MoCo3Si4 (space group R3), (10-10) plane strained biaxially by -3%; GGA-PBEsol; DOS within ~0.2 eV of E_F: 0.762 states/eV per atom; strain energy per atom: 26.85 meV atom⁻¹; mean in-plane stress σ_∥ (positive = tensile): -12.31 GPa
RuPd3Pt2Si3 (space group Amm2); LAK (remark: doubtful: it includes the strain energy of another functional's geometry); formation enthalpy: -0.57 eV/atom
FePtSe4 (space group P21/c), keeping the FeNiSe4 lattice; r²SCAN; elastic Debye temperature θ_D: 348.0 K
HgSnSTe (space group P4/mmm); PET-MAD-S 1.6 (machine-learned potential); min. optical phonon freq. at Γ (imag. as negative): -151.1 cm⁻¹
Mo5Al2C3 (space group R-3m), on the lattice of Cr5Al2C3; PBEsol+DMFT; largest paramagnetic-state d-shell local moment at long times: 0.117 μB; max. instantaneous d moment: 1.725 μB; quasiparticle mass enhancement: 1.085
C10H8I2N2Pt (space group C2/c), at 2 GPa; DFT-LDA (remark: doubtful); average electron effective mass: 2.19 m₀
Nb10Mo (space group C2/m); r²SCAN; atomic volume: 17.8 Å^3/atom
ordered MgGe0.5Si0.5O3 (space group Cc); r2SCAN+rVV10; orientationally averaged effective hole mass (harmonic average): 2.346 m₀
Ir3Fe3Pd (space group Cmcm), at 6 GPa; TM; DOS within ~0.4 eV of E_F: 0.995 states/eV per atom; max. atomic spin moment m_s: 2.693 μB
Co2PtNi2Al5 (space group I4mm); r²SCAN; DOS within ~0.4 eV of E_F: 0.317 states/eV per atom; spin polarization near the Fermi level: 5.83 %; max. atomic spin moment m_s: 1.015 μB; E_rel (reference: P4mm ordering, 9% unlike pairs): -11.77 meV atom⁻¹
La2PbHfO6 (space group R3); r2SCANh; calculated E_g^dir: 4.170 eV; median ħω of optical transitions: 8.380 eV
ordered In0.875Ga0.125Se0.5S0.5 (space group P3m1), (0001) plane strained biaxially by -1.5%; GW (G0W0@r2SCAN); calculated E_g^dir: 1.851 eV
gallium bismide (GaBi) (space group I4/m), at 2 GPa; r²SCAN; lattice parameter a: 11.20 angstrom; c: 3.208 angstrom; ρ_calc: 9.207 g/cc; ⟨d_NN⟩: 2.875 angstrom; distance from bismuth to the closest atom in its first coordination shell: 2.966 angstrom; distance from Bi to its farthest first-shell neighbor: 3.827 angstrom
Ti4O4TeS3 (space group I4mm); HSE06+D3(BJ); E_onset (α = 10 μm⁻¹): 1.610 eV; reflectance (589 nm): 38.84 %; n at 589 nm: 3.992; optical extinction coefficient at a wavelength of 589 nm: 1.089; n at 193 nm: 1.296; optical extinction coefficient at a wavelength of 193 nm: 1.926
GeSi5 (space group C222), (001) plane strained biaxially by -1.5%; HSE; average electron effective mass: 0.34 m₀
Sr2BiNbO6 (space group C2/m); WC; calculated energy gap: 1.92 eV
Al7Sb5As2 (space group R3m), (0001) plane strained biaxially by -1%; HSE; calculated energy gap: 1.22 eV
Ca2CdPSb (space group Cmc21), -1% [100] uniaxial strain; GGA-PBEsol; atomic volume: 25.9 Å^3/atom
dizinc titanate (Zn2TiO4) (space group P4322), (001) plane strained biaxially by -0.75%; GGA-PBEsol; atomic volume: 10.7 Å^3/atom; vs experiment: unstrained Zn2TiO4 (P4322): volume 10.81 Å³/atom (diffraction)
RbCuC2 (space group P4/mmm); r²SCAN (remark: doubtful); orientationally averaged effective hole mass (harmonic average): 0.992 m₀
zinc telluride (ZnTe) (space group R3m); Stillinger-Weber (force field); atomic volume: 28.4 Å^3/atom; vs experiment: ZnTe (F-43m): volume 28.08 Å³/atom (diffraction)
ZnAt2 (space group I-42d); DFT-LDA (remark: doubtful: it relaxed to a cell whose proportions differ from the given one's by over 8%); min. optical phonon freq. at Γ (imag. as negative): 32.45 cm⁻¹
RuCu3Al (space group I4mm); SevenNet-l3i5 (machine-learned potential); formation enthalpy: 0.09 eV/atom
CrTi2NbN4 (space group R3m); r²SCAN; ρ_calc: 6.347 g/cc; ⟨d_NN⟩: 2.109 angstrom; lattice parameter a: 3.012 angstrom; c: 29.63 angstrom; Ti-site bond length averaged over the 6 nearest neighbours: 2.120 angstrom